Within DFT-HSE06, TiBO3 [C2/c] is found to have a computed band gap of 2.57 eV.
Sr3LaMn2Ti2O12 [P1] was studied in DFT-HSE06, where its computed band gap equals 2.18 eV.
Within r²SCAN+U, TcNiBi2O6 [P21/c, monoclinic] is found to have a computed band gap of 1.18 eV.
Within DFT-r2SCAN, ZnAu4Ba2Ge3 [P-4m2, tetragonal] is found to have a computed band gap of 0.00 eV.
NH4CdCl3 [Pnma, orthorhombic] was studied in DFT-HSE06, where its computed band gap equals 5.10 eV.
Ag5MnCl12 [C2/m] was studied in r²SCAN+rVV10, where its computed band gap equals 0.00 eV.
AuCo4Sc [F-43m, cubic] was studied in DFT-r2SCAN, where its computed band gap equals 0.00 eV.
Au6AgMg [P-6m2, hexagonal] was studied in DFT-r2SCAN, where its computed band gap equals 0.00 eV.
FeCr4F12 [Immm] was studied in DFT-HSE06, where its computed band gap equals 0.00 eV.
Cu2CaSi [R3m, rhombohedral] was studied in DFT-HSE06, where its computed band gap equals 0.00 eV.
ZrBaGe2O7 [C2, monoclinic] was studied in DFT-HSE06, where its computed band gap equals 5.63 eV.
RuPrBa2O6 [C2/m, monoclinic] was studied in DFT-HSE06 (remark: 4f levels left out), where its computed band gap equals 2.35 eV.
Within DFT-HSE06, La4SiO8 [Pnma, orthorhombic] is found to have a computed band gap of 5.70 eV.
Within GW (G₀W₀@r²SCAN), Dy2SnS5 [Pbam] (remark: 4f levels left out) is found to have a computed band gap of 1.15 eV.
Within DFT-HSE06, AgNa2RbF8 [P-1, triclinic] is found to have a computed band gap of 2.32 eV.
Within DFT-HSE06, PuSrTl2Se4 [P2/m, monoclinic] is found to have a computed band gap of 0.52 eV.
Ir3FeY2P4 [P-4m2, tetragonal] was studied in DFT-r2SCAN, where its computed band gap equals 0.00 eV.
Within DFT-HSE06, NaKFrSb [P-3m1, trigonal] is found to have a computed band gap of 0.82 eV.
Within DFT-HSE06, Sr3Si4P6 [P21/m, monoclinic] is found to have a computed band gap of 1.20 eV.
Ti2MgC [P63/mmc, hexagonal] was studied in DFT-r2SCAN, where its computed band gap equals 0.00 eV.
Sn3InRh [C2/m, monoclinic] was studied in DFT-r2SCAN, where its computed band gap equals 0.00 eV.
NpEu2SrO6 [C2/m, monoclinic] was studied in DFT-HSE06, where its computed band gap equals 0.13 eV.
Within DFT-HSE06, UTl2RbCl6 [R3, rhombohedral] is found to have a computed band gap of 2.83 eV.
Within DFT-HSE06, IrBa2O4 [I41/acd, tetragonal] is found to have a computed band gap of 0.00 eV. Measurements on IrBa2O4 (I4/mmm) find a band gap of 0.11 eV (film, 295 K, optical absorption edge).